r²SCAN+D3(BJ) run on K2ZnGeO4 in I-4 (remark: without LO-TO splitting) finished: top zone-centre optical mode = 784 1/cm; vs expt.: K2ZnGeO4 (Pca21): highest zone-centre phonon 801.5 cm⁻¹ (powder, Raman)
DFT-PBEsol run on Ga₃Sc₄N₇ in R3m, No. 160, at the lattice parameters of Sc₄In₃N₇ (remark: without LO-TO splitting) finished: top zone-centre optical mode = 583 1/cm